Simulation summary

Calculations on orthorhombic In2SeS (Imm2, orthorhombic) with HISS yield a calculated band-gap energy of 1.80 eV. With r²SCAN, we obtain for a 2D sheet of tetragonal Au2BrI (P4_2cm, tetragonal) (1 monolayer) (remark: doubtful) a VBM depth below vacuum of 4.99 eV. Calculations on Au_Zn in hexagonal Sc3ZnAl3Si2 (P-62m, hexagonal) (dopant: Au, 16.7%) with r2SCAN+SOC yield a density of electronic states g(E) within roughly 0.4 eV on either side of the Fermi level of 0.454 states/eV per atom. Calculations on Ag2HgBr4 (I-4) with r2SCAN+SOC yield a calculated band-gap energy of 1.51 eV. With PBEsol+DMFT, we obtain for AlB2-type CrB2 (P6/mmm, hexagonal) a largest local d moment surviving at long times in the paramagnet of 1.045 Bohr magnetons and a largest instantaneous d-electron local moment of 2.144 Bohr magnetons. Calculations on neutral v_Pt (site 3 of 5) in tetragonal MoCoPt14 (P4/mmm, tetragonal) (32-site supercell, all Δμ = 0 relative to the elemental phases) with PBEsol yield a formation enthalpy of 1.78 eV. With r2SCAN+SOC, we obtain for the trigonal Hf2S(11-20) surface (P-3m1, trigonal) (6.8 Å slab) a density of electronic states g(E) within roughly 0.2 eV on either side of the Fermi level of 0.602 states/eV per atom. With r2SCAN+rVV10, we obtain for Te_Se (3-fold site) in tetragonal Co4InSe8 (I-4m2, tetragonal) (1 in every 16 substituted) an energy of substitution of 0.21 eV. Calculations on a 2D sheet of trigonal NbCoTe2 (P3m1, trigonal) (3 ML) with LDA yield a cleavage energy Ecl of 0.37 J/m^2. With HSE06, we obtain for neutral v_S (site 2 of 4) in a sheet of Hf3Ti2S4Se6 (simulation box of 30 atoms) an electron work function of 4.86 eV. Calculations on the (100) surface of HfTiSi (P4/nmm) (11.2 Å film) with HSE06 yield a calculated band-gap energy of 0.00 eV. With LDA, we obtain for the orthorhombic YWO4(010) surface (Cmmm, orthorhombic) (10.3 Å slab) an electron work function of 4.27 eV. With PBEsol, we obtain for Mg2NbN3 (C2/c) an average volume per atom of 12.2 Å3/atom. Calculations on the (10-10) surface of Y3PTe2 (P-3m1) (7.1 Å film) with HSE06 yield a calculated band-gap energy of 0.00 eV. Calculations on rhombohedral In3AlP4 (R-3m, rhombohedral) with r2SCAN+D4 yield a calculated band-gap energy of 0.00 eV. In experiments on In3AlP4 (alloy, P63mc), the band gap is 2.05 eV (nanostructure, 300 K, cathodoluminescence). With MACE-MPA-0 (machine-learned potential), we obtain for a neutral In vacancy in Y6FeIn2 (P-62m) (27-atom cell, from the pure elements) a formation enthalpy of 2.14 eV.